Calculated properties

With PBE+D3(BJ), we obtain for In2PAs (space group P-4m2, #115) a Hill-averaged shear modulus GH of 28.00 GPa, an aggregate Young's modulus Y (VRH) of 72.61 GPa, an elastic tensor component C11 of 103.7 GPa, an elastic tensor component C12 of 27.87 GPa, an elastic tensor component C13 of 47.29 GPa and an elastic tensor component C33 of 83.02 GPa.
With rigid-ion Morse (force field), we obtain for MgZnGe2O6 (space group Cm, #8) a Hill-averaged shear modulus GH of 66.74 GPa, an aggregate Young's modulus Y (VRH) of 169.7 GPa, a Poisson's ratio (Hill) of 0.271, a longitudinal wave speed cL in a polycrystal of 6.506 km/s, a vt (polycrystal) of 3.645 km/s and a Debye temperature (elastic) of 544.1 K.
Calculations on Al2NP (space group P-4m2, #115) with MACE-MPA-0 (machine-learned potential) yield a Hill-averaged shear modulus GH of 52.54 GPa, an aggregate Young's modulus Y (VRH) of 138.5 GPa, an elastic tensor component C11 of 180.9 GPa, an elastic tensor component C12 of 79.01 GPa, an elastic tensor component C13 of 111.4 GPa and an elastic tensor component C33 of 178.4 GPa.
With MEAM (force field), we obtain for hcp Ir a Hill-averaged shear modulus GH of 222.1 GPa, an aggregate Young's modulus Y (VRH) of 555.4 GPa, an energy relative to fcc of 39.87 meV per atom, a Poisson's ratio (Hill) of 0.251, a longitudinal wave speed cL in a polycrystal of 5.442 km/s and a vt (polycrystal) of 3.139 km/s. When Ir (Fm-3m) is measured, the Young's modulus is 517 GPa (polycrystal, annealed) and the longitudinal speed of sound is 5285 m/s (polycrystal, 293 K). When Ir (fcc, Fm-3m) is measured, the shear modulus is 210 GPa (293 K), the Poisson's ratio is 0.26 (293 K) and the transverse speed of sound is 3050 m/s.
With DFT (LDA), we obtain for rock-salt KF a Hill-averaged shear modulus GH of 21.20 GPa, an aggregate Young's modulus Y (VRH) of 54.77 GPa, an elastic tensor component C11 of 96.85 GPa, an elastic tensor component C12 of 17.30 GPa, an elastic tensor component C44 of 13.53 GPa and a Poisson's ratio (Hill) of 0.292. Experiment gives it a shear modulus of 17 GPa (rocksalt), a Young's modulus of 41 GPa, a C11 of 64.9 GPa (cubic, single crystal, 295 K), a C12 of 14.6 GPa (NaCl structure, single crystal, 298 K, adiabatic, ultrasonic), a C44 of 12.5 GPa (single crystal, 300 K) and a Poisson's ratio of 0.28.
Calculations on SnSiO4 (space group F-43m) with DFT-PBEsol yield a Hill-averaged shear modulus GH of 22.68 GPa, an aggregate Young's modulus Y (VRH) of 63.65 GPa, an elastic tensor component C11 of 124.3 GPa, an elastic tensor component C12 of 101.9 GPa and an elastic tensor component C44 of 36.24 GPa.
With SevenNet-l3i5 (machine-learned potential), we obtain for Y3AlN4 (space group Pm-3m, #221) a Hill-averaged shear modulus GH of 102.8 GPa, an aggregate Young's modulus Y (VRH) of 253.7 GPa, an elastic tensor component C11 of 286.3 GPa, an elastic tensor component C12 of 95.27 GPa and an elastic tensor component C44 of 108.0 GPa.
Calculations on Pb2STe (space group R-3m, #166) with DFT (LDA) yield a Hill-averaged shear modulus GH of 33.11 GPa, an aggregate Young's modulus Y (VRH) of 83.04 GPa, an elastic tensor component C11 of 98.94 GPa, an elastic tensor component C12 of 28.94 GPa and an elastic tensor component C13 of 42.66 GPa.
With DFT-PBE, we obtain for rock-salt GaN (space group Fm-3m, #225) a Hill-averaged shear modulus GH of 139.3 GPa, an aggregate Young's modulus Y (VRH) of 341.9 GPa, an energy relative to wurtzite of 478.7 meV per atom, a Poisson's ratio (Hill) of 0.227 and a longitudinal wave speed cL in a polycrystal of 7.438 km/s. In the lab, GaN (P63mc) shows a shear modulus of 123 GPa (isotropic average of measured elastic constants), a Young's modulus of 294 GPa, a Poisson's ratio of 0.183 (298 K) and a longitudinal speed of sound of 7.799 km/s (single crystal, average of measured single-crystal elastic constants).
With MACE-MPA-0 (machine-learned potential), we obtain for CdZn4S4Se (space group R3m, #160) a Hill-averaged shear modulus GH of 25.82 GPa, an aggregate Young's modulus Y (VRH) of 67.87 GPa, an elastic tensor component C11 of 96.72 GPa, an elastic tensor component C12 of 46.40 GPa, an elastic tensor component C13 of 36.03 GPa and an elastic tensor component C33 of 119.4 GPa.
With PET-OMAD-S (machine-learned potential), we obtain for InBSi (space group P63/mmc, #194) a Hill-averaged shear modulus GH of 17.24 GPa, an aggregate Young's modulus Y (VRH) of 47.78 GPa, an elastic tensor component C11 of 194.2 GPa, an elastic tensor component C12 of 112.0 GPa, an elastic tensor component C13 of 20.26 GPa and an elastic tensor component C33 of 67.25 GPa.
With PET-MAD-S 1.6 (machine-learned potential), we obtain for TiNb5W2C4 (space group Pm, #6) a Hill-averaged shear modulus GH of 108.6 GPa and an aggregate Young's modulus Y (VRH) of 281.0 GPa.
With SevenNet-l3i5 (machine-learned potential), we obtain for AuCo2Sn (space group P-6m2, #187) a Hill-averaged shear modulus GH of 26.98 GPa, an aggregate Young's modulus Y (VRH) of 75.71 GPa, an elastic tensor component C11 of 155.8 GPa, an elastic tensor component C12 of 134.9 GPa, an elastic tensor component C13 of 93.26 GPa and an elastic tensor component C33 of 214.8 GPa.
Calculations on open-framework Si (Si24) (space group Cmcm, #63) with PET-MAD-S 1.6 (machine-learned potential) yield a Hill-averaged shear modulus GH of 48.93 GPa, an aggregate Young's modulus Y (VRH) of 121.5 GPa, a total energy with respect to the diamond structure of 125.9 meV per atom, a Poisson's ratio (Hill) of 0.241, an estimated Vickers hardness (empirical correlation) of 7.388 GPa and a longitudinal wave speed cL in a polycrystal of 8.189 km/s. As measured, Si (Fd-3m) has a shear modulus of 65 GPa (single crystal, approximate), a Young's modulus of 161 GPa (polycrystal, polysilicon) and a longitudinal speed of sound of 9.05 km/s. As measured, Si (diamond cubic, Fd-3m) has a Poisson's ratio of 0.28 (300 K, (100) orientation). As measured, Si (diamond, Fd-3m) has a Knoop hardness of 1150 kgf/mm², or 11.28 GPa (300 K).
Calculations on Mg2CdZnO4 (space group P4mm, #99) with SevenNet-l3i5 (machine-learned potential) yield a Hill-averaged shear modulus GH of 46.73 GPa, an aggregate Young's modulus Y (VRH) of 125.1 GPa, an elastic tensor component C11 of 256.3 GPa, an elastic tensor component C12 of 90.40 GPa, an elastic tensor component C13 of 116.5 GPa and an elastic tensor component C33 of 116.4 GPa.
Calculations on In4Ga4P5As3 (space group P1, #1) with PET-MAD-S 1.6 (machine-learned potential) yield a Hill-averaged shear modulus GH of 36.52 GPa, an aggregate Young's modulus Y (VRH) of 92.56 GPa, a total energy with respect to the Cm configuration with 50% unlike-atom pairs of -2.411 meV per atom, a Poisson's ratio (Hill) of 0.267, an estimated Vickers hardness (empirical correlation) of 5.514 GPa and a longitudinal wave speed cL in a polycrystal of 4.861 km/s.
Calculations on AuPtAl4 (space group Cccm, #66) with PET-OMat-S (machine-learned potential) yield a Hill-averaged shear modulus GH of 22.81 GPa and an aggregate Young's modulus Y (VRH) of 64.22 GPa.
Calculations on Co3Bi2P2 (space group C2/m, #12) with MACE-MPA-0 (machine-learned potential) yield a Hill-averaged shear modulus GH of 29.33 GPa, an aggregate Young's modulus Y (VRH) of 75.54 GPa, a Poisson's ratio (Hill) of 0.288, a longitudinal wave speed cL in a polycrystal of 3.265 km/s, a vt (polycrystal) of 1.783 km/s and a Debye temperature (elastic) of 230.8 K.
Calculations on In4TeSe2S (space group P3m1) with PET-MAD-S 1.6+D3(BJ) (machine-learned potential) yield a Hill-averaged shear modulus GH of 15.38 GPa, an aggregate Young's modulus Y (VRH) of 39.19 GPa, an elastic tensor component C11 of 66.04 GPa, an elastic tensor component C12 of 23.04 GPa, an elastic tensor component C13 of 13.99 GPa and an elastic tensor component C33 of 38.16 GPa.
With BLYP, we obtain for WO3 (space group Pm-3m) a Hill-averaged shear modulus GH of 119.4 GPa, an aggregate Young's modulus Y (VRH) of 304.4 GPa, a total-energy difference E − E_P6/mmm of -8.75 meV per atom, a Poisson's ratio (Hill) of 0.274 and a longitudinal wave speed cL in a polycrystal of 7.561 km/s.
Calculations on Sn5Ge5Si2 (space group Cm, #8) with GFN1-xTB (tight binding) yield a Hill-averaged shear modulus GH of 23.62 GPa and an aggregate Young's modulus Y (VRH) of 63.26 GPa.
Calculations on Ag3NbS4 (space group P-43m, #215) with PET-MAD-S 1.6 (machine-learned potential) yield a Hill-averaged shear modulus GH of 14.48 GPa, an aggregate Young's modulus Y (VRH) of 35.55 GPa, an elastic tensor component C11 of 52.02 GPa, an elastic tensor component C12 of 6.57 GPa, an elastic tensor component C44 of 10.62 GPa and a Poisson's ratio (Hill) of 0.227.
With EAM (force field), we obtain for Fe2CoNi5 (space group P4/mmm, #123) a Hill-averaged shear modulus GH of 67.31 GPa, an aggregate Young's modulus Y (VRH) of 177.1 GPa, an elastic tensor component C11 of 285.4 GPa, an elastic tensor component C12 of 56.39 GPa, an elastic tensor component C13 of 139.0 GPa and an elastic tensor component C33 of 199.3 GPa.
With MACE-MPA-0 (machine-learned potential), we obtain for PdCo3Ge2Si2 (space group Pm, #6) a Hill-averaged shear modulus GH of 71.73 GPa, an aggregate Young's modulus Y (VRH) of 187.7 GPa, a Poisson's ratio (Hill) of 0.308, a longitudinal wave speed cL in a polycrystal of 5.826 km/s, a vt (polycrystal) of 3.066 km/s and a Debye temperature (elastic) of 432.1 K.